Simulation summary

1. HfSc$_{2}$Se$_{4}$ (Cmmm), constrained to the Sc$_{2}$HfS$_{4}$ lattice: SevenNet-0 (machine-learned potential) (remark: without LO-TO splitting) highest zone-center phonon frequency 275 cm-1
2. PdMn$_{2}$Zr$_{3}$ (P4/mmm): HSE06 (remark: without LO-TO splitting) highest zone-center phonon frequency 276 cm-1
3. In5AlN3P3 (P3m1), +1.8% shear strain between [0001] and [1-100]: PET-OMat-S (machine-learned potential) (remark: without LO-TO splitting) highest zone-center phonon frequency 665 cm-1
4. Mg2Al2O5 (Ima2): SevenNet-l3i5 (machine-learned potential) (remark: without LO-TO splitting) highest zone-center phonon frequency 813 cm-1
5. InSc$_{2}$N (R-3m): PBEsol (remark: without LO-TO splitting) highest zone-center phonon frequency 470 cm-1
6. zinc blende ZnS (F-43m): PBEsol (remark: without LO-TO splitting) highest zone-center phonon frequency 280 cm-1; vs expt.: highest zone-centre phonon 277 cm⁻¹ (Raman scattering at room temperature)
7. NiPtCo$_{2}$ (I4/mmm), biaxially strained by -2% in the (100) plane: EAM (force field) (remark: without LO-TO splitting) highest zone-center phonon frequency 290 cm-1
8. monoclinic aluminum niobate: PBEsol (remark: without LO-TO splitting) highest zone-center phonon frequency 921 cm-1
9. MoSnS$_{4}$ (Cm), biaxially strained by +1.5% in the (100) plane: rVV10 (remark: without LO-TO splitting) highest zone-center phonon frequency 353 cm-1
10. TaNaN$_{2}$ (R-3m): PET-OMAD-S (machine-learned potential) (remark: without LO-TO splitting) highest zone-center phonon frequency 664 cm-1
11. CsCdSb (P4/nmm): PET-MAD-S 1.6 (machine-learned potential) (remark: without LO-TO splitting) highest zone-center phonon frequency 135 cm-1
12. cubic KPN2 (Fd-3m): rVV10 (remark: without LO-TO splitting) highest zone-center phonon frequency 1280 cm-1
13. RuPSe (P2$_{1}$/c), at 6 GPa: r2SCAN (remark: without LO-TO splitting) highest zone-center phonon frequency 404 cm-1
14. delafossite cuprous aluminate (R-3m), biaxially strained by +1% in the (10-10) plane: PBEsol (remark: without LO-TO splitting) highest zone-center phonon frequency 732 cm-1; vs expt.: unstrained CuAlO2 (delafossite, R-3m): highest zone-centre phonon 767 cm⁻¹ (powder, Raman spectroscopy)
15. In$_{4}$As$_{3}$Sb (R3m): GFN1-xTB (tight binding) (remark: without LO-TO splitting) highest zone-center phonon frequency 228 cm-1
16. RaSrSTe (R3m), +3% uniaxial strain along [0001], other dimensions held: r2SCAN (remark: without LO-TO splitting) highest zone-center phonon frequency 173 cm-1